Computed values

SCAN gives A15 Mo3Si (Pm-3n) (-3% biaxial strain in the (110) plane) (remark: doubtful) a density of states within about 0.2 eV of the Fermi level of 0.392 states/eV per atom. PBE predicts that WZ indium monophosphide has a volume of 26.4 Å³ per atom. Experiment gives InP (F-43m) a volume of 25.03 Å³/atom (diffraction). PBE predicts that A15 Ta3Au (Pm-3n) has a density of states within about 0.2 eV of the Fermi level of 1.482 states/eV per atom. LDA predicts that NiHI (P6$_3$/mmc) (under uniaxial strain of +1.5% in the [0001] direction) (remark: doubtful) has a density of states within about 0.2 eV of the Fermi level of 0.517 states/eV per atom. WC predicts that MnFe$_4$ (I4/mmm) (biaxially strained by +2% in the (001) plane) (remark: doubtful) has a density of states within about 0.2 eV of the Fermi level of 0.997 states/eV per atom, a spin polarisation near the Fermi level of 3.63 % and a largest spin moment on one atom of 2.478 μB. PBEsol predicts that Tl$_3$SbS$_3$ (R3m) (under uniaxial strain of +0.75% in the [11$\bar{2}$0] direction) (remark: doubtful) has a mean electronic relative permittivity of 11.55 and a long-wavelength refractive index (mean over directions) of 3.399. LDA predicts that FeCoB$_2$ (Amm2) has a net moment of 0.18 μB per atom. PBEsol+D3 gives ordered Cd$_{0.5}$Hg$_{0.5}$Se (Pmn2$_1$) (remark: doubtful: this method may have relaxed the cell to another structure than the given one; without LO-TO splitting) a top optical phonon of 221 cm⁻¹. HSE06@PBE gives ordered W$_{0.5}$Mo$_{0.5}$O$_3$ (Amm2) a calculated band gap of 3.00 eV. PBEsol gives MnPt$_2$Ni$_9$ (P4/mmm) a volume of 11.4 Å³ per atom. PBEsol predicts that ordered Zr$_{0.5}$Ti$_{0.5}$O$_2$ (P$\bar{4}$m2) (in the GeTiO$_4$ lattice) has a hole mass (harmonic mean over directions) of 1.179 m_e. PBE predicts that InBP$_2$ (P$\bar{4}$m2) (ε$_{biax}$ = +3% in the (001) plane, all other strains zero) has a calculated band gap of 0.40 eV. PET-OMat-S (machine-learned potential) predicts that Li$_2$CeAs$_2$ (P$\bar{3}$m1) has an energy of formation of -0.99 eV per atom. PBE+U gives Eu$_3$Au$_7$B$_2$ (P6$_3$/mmc) an energy of formation of -0.27 eV per atom. PBEsol gives Zr$_2$VN (P6$_3$/mmc) a density of states within about 0.2 eV of the Fermi level of 0.996 states/eV per atom, a spin polarisation near the Fermi level of 27.93 % and a largest spin moment on one atom of 1.091 μB. r2SCAN predicts that In3GaN4 (R3m) has a density of 6.687 g/cm³, a mean distance to the nearest neighbour of 2.078 Å, a lattice constant a of 3.451 Å, a lattice constant c of 33.97 Å and a mean distance from the N site to its 4 nearest neighbours of 2.118 Å.